B₂NP (P3m1) / GFN1-xTB (tight binding) / lowest zone-center optical phonon frequency (negative if imaginary): 267.0 1/cm
titanium vanadium oxide (TiV₃O₈) (Cm), -2.4% biaxial strain in the (001) plane / rSCAN / DOS within ~0.4 eV of EF: 0.251 states/eV per atom / DOS spin polarization near EF: 99.66 % / largest on-site spin moment: 1.235 μB
ordered Si₀.₅Ge₀.₂₅Sn₀.₂₅ (R3m), -1.5% uniaxial strain along [11-20], other dimensions held / DFT-LDA / DOS within ~0.2 eV of EF: 0.086 states/eV per atom
Sn (Fd3̄m), at 8 GPa / GFN1-xTB (tight binding) / Hill-averaged shear modulus GH: 9.09 GPa / isotropic Young's modulus in the Voigt–Reuss–Hill (VRH) scheme: 26.41 GPa / C11: 102.2 GPa / C12: 87.40 GPa / C44: 10.43 GPa; vs measured: Sn (cubic, Fd-3m) at ambient pressure: C11 = 69 GPa (single crystal); Sn (diamond, Fd-3m) at ambient pressure: C12 = 29 GPa; Sn (gray tin, Fd-3m) at ambient pressure: C44 = 36.2 GPa; Sn (β, I41/amd) at ambient pressure: shear modulus = 18 GPa, Young's modulus = 54 GPa
cubic perovskite CsCdBr3 (Pm-3m), on the lattice of CsGeBr3 / HSE06 hybrid DFT / computed Eg (direct): 2.310 eV; vs measured: unstrained CsCdBr3 (P63/mmc): optical gap = 4.1 eV (experimental value quoted from earlier work)
ordered Ge₀.₂₅Si₀.₇₅O₂ (Pmmm), +2.4% biaxial strain in the (001) plane / vdW-DF-cx / me*: 0.36 m_e
Cu₃Al₅ intermetallic (Pmm2), -2.25% uniaxial strain along [001] / PBE+D3(BJ) / computed band-gap energy: 0.00 eV
Y₂Al₃BN₆ (Cm), at 1.5 GPa / GGA-PBE / a-axis lattice constant: 12.21 Å / lattice parameter b: 3.159 Å / unit-cell parameter c: 7.649 Å / density: 3.986 g/cc / mean nearest-neighbor separation: 1.836 Å / shortest Al–neighbor distance in the first coordination shell: 1.847 Å
Ge₂As₂Te₅ (P3̄m1), -1% uniaxial strain along [11-20] / rev-vdW-DF2 / volume: 27.5 A^3/atom
titanium gallium antimonide (Ti₆GaSb) (P6̄m2), at 10 GPa / LDA (VWN) / DOS within ~0.2 eV of EF: 0.973 states/eV per atom
manganese sulfide (MnS₂) (Pa3̄), -2.25% uniaxial strain along [111], other dimensions held / GGA-PBEsol / mean nearest-neighbor separation: 2.232 Å / shortest Mn–neighbor distance in the first coordination shell: 2.235 Å / longest Mn bond length in the first coordination shell: 2.261 Å
Ti₂MoWCN (Imm2) / rSCAN / DOS within ~0.2 eV of EF: 0.732 states/eV per atom
Au3InGa2C3 (P-62m), on the lattice of Tl3InGa2C3 / GGA-PBE (remark: doubtful) / DOS within ~0.2 eV of EF: 0.369 states/eV per atom
iridium cobalt nickel silicide (IrCo₂NiSi₄) (Pm) / GGA-PBEsol / computed band-gap energy: 0.00 eV
ordered PdIrGe₀.₅Si₁.₅ (Pm) / PET-OMat-S (machine-learned potential) (remark: without LO-TO splitting) / highest optical phonon frequency at Γ: 383 1/cm
ordered Ga₀.₂Al₀.₈As (R3m), +3.6% biaxial strain in the (0001) plane, other dimensions held / GGA-PBE / strain energy: 28.76 meV/atom / average in-plane normal stress (+ tensile, − compressive): 5.040 GPa
C₂SiN₄ (Imma) / GGA-PBE / computed band-gap energy: 0.00 eV
WMoRu6 (P-6m2), +2% biaxial strain in the (0001) plane / PET-OMat-S (machine-learned potential) / strain energy: 17.75 meV/atom / average in-plane normal stress (+ tensile, − compressive): 9.206 GPa
hafnium tin nitride (Hf₃Sn₃N₈) (P6̄) / GGA-PBEsol / computed band-gap energy: 1.08 eV
ordered Mg₀.₅Cd₀.₅SnP₂ (I4̄), +3% biaxial strain in the (001) plane / PET-OMat-S (machine-learned potential) / volume: 26.5 A^3/atom
Ge₂C₃ (R3̄m), at 4.5 GPa / rVV10 / volume: 11.1 A^3/atom
ordered Ga₀.₇₅Al₀.₂₅N (P4̄3m), +1.6% biaxial strain in the (001) plane / vdW-DF (remark: without LO-TO splitting) / highest optical phonon frequency at Γ: 655 1/cm
Y₂ScAsN₄ (Pmm2), at 2 GPa / GGA-PBE / longest N bond length in the first coordination shell: 2.372 Å / relative volume change: -1.492 %
Ge (P43212) / GFN1-xTB (tight binding) / volume: 22.4 A^3/atom; vs measured: volume = 20.45 Å³/atom (diffraction)
NbIr (P4/mmm) / optB88-vdW / DOS within ~0.2 eV of EF: 0.835 states/eV per atom / average vF: 6.132 10⁵ m/s
TiWCN (P3m1) / DFT-LDA / DOS within ~0.2 eV of EF: 0.544 states/eV per atom / average vF: 2.389 10⁵ m/s / largest on-site spin moment: 0.000 μB
ordered MoS₀.₅Se₁.₅ (P3̄m1) / PBE+D3(BJ) / computed band-gap energy: 0.48 eV
Tl5MnO4 (Pmn21) / r2SCAN meta-GGA / largest on-site spin moment: 3.640 μB
ordered WSe₁.₅S₀.₅, 2D sheet, +1.2% biaxial strain in its plane / GGA-PBE / me*: 0.32 m_e
rock salt BaSe (Fm3̄m) / HSE06 hybrid DFT / computed Eg (direct): 3.205 eV; vs measured: smallest direct gap = 3.66 eV (NaCl structure, 2 K, at X)
Sn3CdO4 (P4mm) / rVV10 (remark: doubtful) / unit-cell parameter c: 9.461 Å
CoPt intermetallic (Pm3̄m), on the lattice of CoFe / GGA-PBE / DOS within ~0.2 eV of EF: 1.760 states/eV per atom / DOS spin polarization near EF: -46.13 % / largest on-site spin moment: 1.224 μB; vs measured: unstrained CoPt (CuAuI type, P4/mmm): ordered moment = 1.6 μB (for Co, ordered)